Computed values

[HSE06+D3(BJ)] wurtzite GaN (P63mc, no. 186), ε_biax = -2% in the (0001) plane: calculated minimum direct energy gap = 3.084 eV; vs lab value: unstrained GaN (wurtzite, P63mc): band gap 3.5 eV (300 K)
[DFT-PBE] ZrSSe, 2D sheet: calculated minimum direct energy gap = 1.262 eV
[DFT (LDA)] W3MoO12 (Pmm2), +1.5% biaxial strain in the (100) plane (remark: doubtful: the gap is so narrow that the bands may be crossed or inverted): calculated minimum direct energy gap = 0.138 eV
[DFT (r2SCAN)] HfZr3Se8 (Amm2, no. 38): calculated minimum direct energy gap = 0.794 eV
[DFT-PBE] YScGa2N4 (Cm, no. 8), 3 GPa: calculated minimum direct energy gap = 1.365 eV
[BLYP] GeSiC2 (R3m, no. 160): calculated minimum direct energy gap = 2.984 eV
[HSE06@PBE] SnZn3O4 (Cm): calculated minimum direct energy gap = 2.269 eV
[DFT-PBEsol] half-Heusler TiPtGe: calculated minimum direct energy gap = 1.807 eV
[GW (G0W0 from PBE)] Cs2NaInF6 (Fm-3m): calculated minimum direct energy gap = 8.750 eV
[HSE03] InGaSe3, 2D sheet: calculated minimum direct energy gap = 1.008 eV
[HSE06@PBE] Ga3AlAs3Sb (Cm, no. 8), +1.6% uniaxial deformation along [001]: calculated minimum direct energy gap = 0.919 eV
[DFT-PBE] Ta2O5 (Cmmm, no. 65), +1% uniaxial deformation along [010]: calculated minimum direct energy gap = 2.879 eV; vs lab value: unstrained Ta2O5 (Amm2): band gap 4.0 eV (powder, diffuse reflectance)
[revTPSS] CdZnSSe (P3m1), -1.5% biaxial strain in the (0001) plane: calculated minimum direct energy gap = 0.864 eV; vs lab value: Cd0.5Zn0.5S0.5Se0.5 (wurtzite, P63mc): band gap 2.43 eV (film, 300 K, optical transmission)
[HSE06@PBE] α-NaN3, 3 GPa: calculated minimum direct energy gap = 5.993 eV
[WC] GeSSe, 2D sheet (remark: doubtful: the gap is so narrow that the bands may be crossed or inverted): calculated minimum direct energy gap = 0.670 eV
[rev-vdW-DF2] CsKGe2Br6 (Pm, no. 6), [100] axis strained by -3%, remaining dimensions unchanged: calculated minimum direct energy gap = 3.097 eV
[r2SCANh] InSc2BN4 (Cm, no. 8), +1.5% equibiaxial strain in (010), other strain components zero: calculated minimum direct energy gap = 1.683 eV
[GW (G0W0 from PBE)] AlCl3 (C2/m, no. 12): calculated minimum direct energy gap = 7.943 eV
[GW (G0W0 from PBE)] Li3Bi (P63/mmc, no. 194), +0.8% uniaxial deformation along [11-20]: calculated minimum direct energy gap = 1.467 eV
[hybrid DFT (HSE06)] CsLaCl4 (R-3m, no. 166), 6 GPa: calculated minimum direct energy gap = 6.141 eV
[DFT (r2SCAN)] PbS, 2D sheet: calculated minimum direct energy gap = 2.087 eV
[GW (G0W0 from PBEsol)] Cu2InAlO4 (P-3m1, no. 164): calculated minimum direct energy gap = 2.589 eV
[rSCAN] GaTe, sheet: calculated minimum direct energy gap = 2.219 eV
[LDA (VWN)] cubic PbHfO3 (Pm-3m): calculated minimum direct energy gap = 2.371 eV; vs lab value: PbHfO3 (perovskite, Pbam): band gap 3.4 eV (optical measurement)
[PBE0] Ga2S3 (P-3m1, no. 164): calculated minimum direct energy gap = 2.176 eV; vs lab value: Ga2S3 (Cc): band gap 3.2 eV
[HSE06@PBE] cubic SrHfO3 (Pm-3m, no. 221), 8 GPa: calculated minimum direct energy gap = 5.883 eV; vs lab value: SrHfO3 (Pnma): band gap 6.1 eV (film, spectroscopic ellipsometry)
[HSE06@PBE] rocksalt MgSe: calculated minimum direct energy gap = 3.534 eV; vs lab value: MgSe (zinc blende, F-43m): band gap 4.05 eV (300 K)
[GW (G0W0 from PBEsol)] cubic BP: calculated minimum direct energy gap = 4.269 eV; vs lab value: BP (F-43m): smallest direct gap 4.25 eV (film, photo- and electroreflectance)
[hybrid DFT (HSE06)] In2GaAlAs4 (Pmm2, no. 25), -2.4% equibiaxial strain in (100), other strain components zero: calculated minimum direct energy gap = 1.358 eV
[DFT-PBE] Zn5S4Te (I-4m2), -3% biaxial strain in the (001) plane: calculated minimum direct energy gap = 1.189 eV
[HSE06@PBE] GaAlN2 (Pm, no. 6), ε_biax = +1.5% in the (100) plane: calculated minimum direct energy gap = 3.193 eV
[DFT (r2SCAN)] BaAlBO3F2 (P-62c), +1.5% uniaxial strain along [0001], other dimensions held: calculated minimum direct energy gap = 7.258 eV; vs lab value: unstrained BaAlBO3F2 (P-62c): optical gap 7.52 eV (UV absorption edge)